Computed values

PBEsol predicts that tetragonal NiCu2 intermetallic (I4/mmm) has an average volume per atom of 10.9 A^3/atom.
rVV10 predicts that rhombohedral tin oxide (Sn2O3) (R-3) (biaxially strained by +2.4% in the (0001) plane) has an average volume per atom of 17.5 A^3/atom.
CHGNet 0.3.0 (machine-learned potential) gives trigonal Dy2CN2O2 (P-3m1) an average volume per atom of 14.1 A^3/atom.
Experimentally, Mn2GeSe4 (Pnma) has a volume of 23.35 Å³/atom (diffraction). HISS predicts that Mn2GeSe4 (Cmmm) (remark: not the ground state) has an average volume per atom of 22.5 A^3/atom.